crystal  symmetry  system  experiment  method  transverse speed of sound in a polycrystal [km/s]  elastic Debye temperature [K]
TaSrNO₂  No. 26  -  -  r2SCAN+SOC  3.497  489.1
SnGeSi2O8  P2/m  -  -  DFT (PBE)  5.026  783.6
In2AlN2As  Imm2  -  -  DFT (PBEsol)  2.852  368.3
ordered AlP₀.₅As₀.₅  No. 160  -  -  DFT (PBEsol)  3.724  442.7
wurtzite AlSb  No. 186  -  AlSb (F-43m): transverse speed of sound 2.84 km/s, Debye temperature 292 K  DFT-LDA  2.690  292.0
4H-GeC  P63mc  started as P63mc (form 2)  -  PET-MAD-S 1.6+D3(BJ) (machine-learned potential)  5.024  723.7
BCT-ZnO  -  -  ZnO (P63mc): transverse speed of sound 2945 m/s (single crystal, thickness shear mode); ZnO (wurtzite, P63mc): Debye temperature 416 K (calorimetric, low-temperature limit)  PBE+D3(BJ)  2.442  352.8
GaBP₂  No. 115  -  -  DFT (PBE)  4.696  613.7
AlInSc₂N₄  No. 47  -  -  DFT (PBEsol)  5.138  764.2
fcc Ag  -  -  transverse speed of sound 1660 m/s, Debye temperature 225 K (fcc)  DFT-LDA  1.892  250.3
MgCo2O4  Fd-3m  started as Fd-3m  -  DFT (PBE)  3.808  595.8
Mg2Sb3AsO12  Cmm2  -  -  DFT (r2SCAN)  4.396  658.8
MoW₂Zr  No. 10  -  -  DFT (PBE)  2.414  313.2
ZrHf₂Lu  No. 25  -  -  DFT (r2SCAN)  2.287  262.3
TaTiGe₂  No. 38  -  -  DFT (PBEsol)  2.224  295.2
AlN  Fm-3m  -  AlN (P63mc): Debye temperature 1150 K (298 K); AlN (wurtzite, P63mc): transverse speed of sound 6333 m/s, or 6.333 km/s  AM05  7.457  1208
NbMo  Cmmm  -  Nb0.5Mo0.5 (alloy, bcc, Im-3m): Debye temperature 380 K (calorimetric)  DFT (PBEsol)  2.964  390.8
ScYTa2O8  C2  -  -  DFT (PBEsol)  3.067  453.1
VHf₂C₃  No. 11  -  -  PET-OMat-S (machine-learned potential)  3.969  581.6
ScYN₂  No. 8  -  -  PET-MAD-S 1.6 (machine-learned potential)  5.065  706.0
ordered Sn₀.₂Si₀.₈C  No. 160  -  -  GFN1-xTB (tight binding)  5.421  790.0
TiZrSrBaO₆  No. 129  -  -  rigid-ion Morse (force field)  3.966  553.4
ordered Sn₀.₅Ge₀.₅  No. 194  -  -  DFT (PBE)  1.569  179.6
In2Al2As3P  Pm  -  -  DFT (PBEsol)  2.731  311.6
BaCl₂  No. 189  -  -  PBE+D3(BJ)  1.960  212.8
AlGa2As3  P3m1  -  -  DFT-LDA  3.036  356.7
Sr3Si2P4  C2/c  -  -  DFT (PBEsol)  3.176  361.4
AlGa₂P₂As  No. 156  -  -  DFT (PBE)  3.469  409.9
Al₂InYN₄  No. 10  -  -  DFT (PBEsol)  4.537  677.8
ordered Si₀.₅Ge₀.₅  No. 44  -  -  DFT (PBEsol)  3.789  450.4
ReLiO₄  No. 227  -  -  DFT (r2SCAN)  1.506  211.8
face-centered cubic Mg  -  -  Mg (P63/mmc): Debye temperature 400 K (compiled low-temperature limit); Mg (phase not stated): transverse speed of sound 3.05 km/s (polycrystal, drawn and annealed)  DFT (PBEsol)  2.982  351.1